Simulation summary

tetragonal La<sub>3</sub>Zn [P4/mmm]
functional: DFT-HSE06
calculated energy band gap: 0.00 eV

orthorhombic Co<sub>4</sub>CuAgAl<sub>2</sub> [Cmmm], under biaxial strain of +1.5% in the (001) plane
functional: PET-OMat-S (machine-learned potential)
strain energy per atom: 3.338 meV per atom
mean biaxial stress (tension positive): 2.903 GPa

orthorhombic ordered Ca<sub>0.75</sub>Sr<sub>0.25</sub>O [Cmmm]
functional: rigid-ion Morse (force field)
V/N: 14.4 Å3/atom

cubic ordered Mg<sub>0.5</sub>Zn<sub>0.5</sub>Sc [Fm-3m]
functional: TPSS
V/N: 20.2 Å3/atom

trigonal Hf<sub>3</sub>V<sub>2</sub>CN<sub>4</sub> [P3m1], at the lattice parameters of Nb<sub>3</sub>V<sub>2</sub>CN<sub>4</sub>
functional: DFT-PBEsol
DOS near E<sub>F</sub> (about ±0.2 eV): 0.650 states/eV per atom
near-E<sub>F</sub> spin polarization: -6.24 %

monoclinic Ag<sub>2</sub>Au<sub>2</sub>SnPbO<sub>4</sub> [C2]
functional: DFT-r2SCAN
lattice parameter a: 8.387 Å
b lattice parameter: 9.100 Å
unit-cell parameter c: 6.050 Å
crystal density: 9.562 g/cc
average distance from each atom to its closest neighbor: 2.096 Å
interaxial angle β in the conventional cell: 131.2 °

monoclinic AgNCO [P2<sub>1</sub>/m], uniaxial strain ε = -3% along [100]
functional: r²SCAN+D3(BJ)
V/N: 14.0 Å3/atom
lab value: unstrained AgNCO (P21/m): volume 14.89 Å³/atom (diffraction)

rhombohedral InGeTe [R-3m]
functional: r²SCAN0+SOC
calculated smallest direct gap: 0.398 eV

MgPb2I6 [C2/m], -1.5% uniaxial strain along [010]
functional: HSE06+D3(BJ)
lowest Γ-point phonon frequency excluding acoustic modes (imaginary reported as negative): 11.96 1/cm

NiCuAl2 [I-4m2]
functional: DFT-HSE06
calculated energy band gap: 0.00 eV

Sc2ZrAlC [P4/mmm]
functional: DFT-PBEsol
bulk modulus B: 120 GPa

VB3 [R-3m]
functional: DFT-r2SCAN
second-order elastic constant C<sub>33</sub>: 207.3 GPa
second-order elastic constant C<sub>44</sub>: 213.0 GPa
Voigt-Reuss-Hill Poisson ratio ν<sub>VRH</sub>: 0.217
longitudinal wave speed c<sub>L</sub> in a polycrystal: 10.39 km s⁻¹
v<sub>t</sub> (polycrystal): 6.248 km s⁻¹
θ<sub>D</sub> from elastic constants: 1011 K

monoclinic K<sub>2</sub>CaCl<sub>4</sub> [C2/m]
functional: r²SCAN+D3(BJ)
formation energy per atom: -2.52 eV per atom

tetragonal RuIn<sub>3</sub> [P4<sub>2</sub>/mnm]
functional: DFT-HSE06
calculated smallest direct gap: 1.113 eV

monoclinic PtSSe [C2/m], under biaxial strain of +1.2% in the (100) plane
functional: rev-vdW-DF2
lowest Γ-point phonon frequency excluding acoustic modes (imaginary reported as negative): 95.34 1/cm

YPdMgGe2 [I-4m2]
functional: r²SCAN+SOC
V/N: 18.8 Å3/atom

monoclinic Ag<sub>2</sub>CdSnS<sub>4</sub> [Pm], uniaxial strain ε = +3% along [100]
functional: DFT-r2SCAN
lowest Γ-point phonon frequency excluding acoustic modes (imaginary reported as negative): 25.87 1/cm

LiZrIrPb [F-43m]
functional: PET-OMat-S (machine-learned potential)
lowest Γ-point phonon frequency excluding acoustic modes (imaginary reported as negative): 127.5 1/cm
direction-averaged lattice contribution to the thermal conductivity at 300 K: 4.961 W/(m K)
orientation-averaged phonon thermal conductivity at 300 K for isotopically pure material: 5.012 W/(m K)

tetragonal Ba<sub>2</sub>Zn<sub>2</sub>BiSbF<sub>2</sub> [P4mm]
functional: DFT-r2SCAN
remark: doubtful
lowest Γ-point phonon frequency excluding acoustic modes (imaginary reported as negative): 32.26 1/cm

rhombohedral CdB<sub>2</sub>SiO<sub>6</sub> [R-3], at the lattice parameters of CdB<sub>2</sub>GeO<sub>6</sub>
functional: revPBE0
calculated energy band gap: 6.12 eV

HfZrB4 [Immm], on the lattice of HfTaB4
functional: optB86b-vdW
DOS near E<sub>F</sub> (about ±0.2 eV): 0.100 states/eV per atom

orthorhombic Ta<sub>2</sub>NbCo<sub>6</sub>Ga<sub>3</sub> [Immm]
functional: MACE-MPA-0 (machine-learned potential)
bulk modulus B: 225 GPa

rhombohedral SrSnF<sub>6</sub> [R-3m]
functional: DFT (LDA)
V/N: 12.9 Å3/atom

orthorhombic YGe<sub>3</sub> [Cmcm], uniaxial strain ε = +2% along [010]
functional: DFT-HSE06
V/N: 20.8 Å3/atom

CdInAsS [R3m], -1.5% uniaxial strain along [0001]
functional: DFT-PBEsol
strain energy per atom: 1.727 meV per atom
axial stress under uniaxial loading (tensile positive): -1.178 GPa

monoclinic V<sub>2</sub>Au [C2/m], uniaxial strain ∥ [001]: -2.4%, transverse dimensions constant
functional: DFT-r2SCAN
remark: without LO-TO splitting
ω<sub>max</sub>(Γ): 318 1/cm

orthorhombic CsClF<sub>2</sub> [Pnnm]
functional: DFT-r2SCAN
mean electronic dielectric constant ε<sub>∞</sub>: 2.177
polarization-averaged long-wavelength refractive index: 1.476

rhombohedral Pb<sub>6</sub>HgSe<sub>3</sub>Te<sub>4</sub> [R3m]
functional: DFT-HSE06
electron effective mass m*: 0.65 m_0

BiSeO [I4/mmm]
functional: PET-OMat-S (machine-learned potential)
lowest Γ-point phonon frequency excluding acoustic modes (imaginary reported as negative): 51.73 1/cm

hexagonal Ca<sub>3</sub>N<sub>2</sub> [P6<sub>3</sub>/mmc]
functional: DFT-HSE06
calculated smallest direct gap: 2.347 eV
lab value: Ca3N2 (α, anti-bixbyite, Ia-3): band gap 1.55 eV

trigonal SnGe<sub>4</sub>C [P3m1]
functional: PET-MAD-S 1.6 (machine-learned potential)
lowest Γ-point phonon frequency excluding acoustic modes (imaginary reported as negative): 44.96 1/cm

trigonal ordered Ba<sub>0.5</sub>Sr<sub>0.5</sub>AuP [P-3m1]
functional: DFT-r2SCAN
V/N: 24.4 Å3/atom